Calculated properties

DFT (PBE) run on thortveitite-type indium germanate (No. 12), (110) surface, 5.3 Å thick film finished: ionization potential = 7.41 eV
DFT (PBEsol) run on Sn (tin) (No. 206), (110) surface, H-terminated 5.6 Å slab finished: ionization potential = 4.79 eV
HSE06@PBE run on Ge2 Se1 Te1 (No. 11), 2D form, 1-layer finished: ionization potential = 4.58 eV
DFT (PBEsol) run on HfSiO₄ (hafnium orthosilicate) (No. 216), (110) surface, 8.7 Å thick film finished: ionization potential = 5.88 eV
DFT (PBEsol) run on beta-cristobalite silicon dioxide (No. 122), (110) surface, 5.3 Å thick film finished: ionization potential = 7.46 eV [experiment: SiO2 (amorphous): ionisation energy 9.4 eV]
DFT-LDA run on Hg1 Se1 Sn1 Te1 (No. 160), 2D form, 1-layer (remark: doubtful) finished: ionization potential = 4.72 eV
DFT (PBE) run on InSb (indium(III) antimonide), (110) slab, thickness ≈ 9 Å finished: ionization potential = 4.56 eV
HSE06@PBE run on YCl₃ (yttrium(III) chloride) (No. 12), 2D form, number of layers: 2 finished: ionization potential = 9.26 eV
r2SCAN meta-GGA run on rock-salt barium selenide (No. 225), (110) surface, 13.9 Å thick film finished: ionization potential = 4.03 eV [experiment: BaSe (cubic, Fm-3m): ionisation energy 4.7 eV (298 K, photoelectric threshold)]
DFT (PBE) run on HfTiO₄ (hafnium titanate), (100) slab, thickness ≈ 8 Å finished: ionization potential = 6.83 eV
DFT (PBEsol) run on Cl2 I1 Na3 (No. 164), (101̄0) surface, 11.0 Å thick film finished: ionization potential = 5.74 eV
rSCAN run on ferroelectric orthorhombic hafnia, (100) surface, 10.4 Å thick film finished: ionization potential = 7.49 eV
DFT (PBEsol) run on rutile (titania), (100) surface, 11.5 Å thick film finished: ionization potential = 7.65 eV [experiment: TiO2 (P42/mnm): ionisation energy 7.67 eV (single crystal, (110) face, UPS work function plus XPS valence-band edge)]
DFT (PBEsol) run on As1 Nb2 P1 (No. 44), (010) surface, 3.4 Å thick film finished: ionization potential = 4.92 eV
r2SCAN meta-GGA run on Ga1 In3 N4 (No. 160), (112̄0) surface, 6.9 Å thick film finished: ionization potential = 5.49 eV
DFT-LDA run on AlSc2N3 (I4/mmm), (001) surface, 13.1 Å film finished: ionization potential = 3.37 eV
DFT (PBEsol) run on Tl2ClBr (R-3m), (11-20) surface, 9.1 Å film finished: ionization potential = 5.50 eV
r²SCAN+rVV10 run on Ga2 N1 P1 (No. 160), (112̄0) surface, 7.0 Å thick film finished: ionization potential = 5.55 eV
PBE+D3(BJ) run on Mo1 Se4 W1 (No. 12), 2D form, 1-layer finished: ionization potential = 5.18 eV
r²SCAN+D3(BJ) run on Sb₂Se₃ (antimony triselenide) (No. 62), 2D form, number of layers: 2 finished: ionization potential = 5.12 eV [experiment: Sb2Se3 (orthorhombic, Pbnm setting, Pnma): ionisation energy 5.13 eV ((100) face, XPS valence band edge and secondary electron cut-off)]
HSE03 run on Sb2STe2 (R3m), sheet, 2 layers (remark: doubtful) finished: ionization potential = 4.34 eV
PBE+D3 run on Ge1 S1 Se1 (No. 156), 2D form, 1-layer (remark: doubtful) finished: ionization potential = 5.62 eV
DFT-LDA run on Cd2 Te3 Zn1 (No. 156), (112̄0) surface, 4.6 Å thick film finished: ionization potential = 5.61 eV
DFT (PBEsol) run on Al1 Ga1 S3 (No. 12), (001) surface, 20.6 Å thick film finished: ionization potential = 6.52 eV
DFT (PBEsol) run on MgSiO₃ (magnesium metasilicate) (No. 12), (100) surface, 6.3 Å thick film finished: ionization potential = 7.74 eV
DFT (PBE) run on BaTa₂O₆ (barium metatantalate) (No. 55), (100) surface, 6.1 Å thick film finished: ionization potential = 5.65 eV
DFT (PBE) run on Al2 Ga3 P5 (No. 119), (100) surface, 3.9 Å thick film finished: ionization potential = 5.79 eV
RPBE run on ZnGeN₂ (zinc germanium nitride) (No. 14), (010) surface, 6.4 Å thick film finished: ionization potential = 5.60 eV
optB88-vdW run on HfSe₂ (hafnium diselenide), 2D form finished: ionization potential = 5.89 eV
DFT (PBE) run on zabuyelite (lithium carbonate) (No. 15), (001) surface, 11.2 Å thick film finished: ionization potential = 6.07 eV
r²SCAN+D4 run on Ga1 In1 S1 Se1 (No. 160), 2D form, number of layers: 4 (remark: doubtful) finished: ionization potential = 4.72 eV
PBE+D3 run on SnSi3C4 (P3m1), (11-20) surface, 8.1 Å film finished: ionization potential = 4.94 eV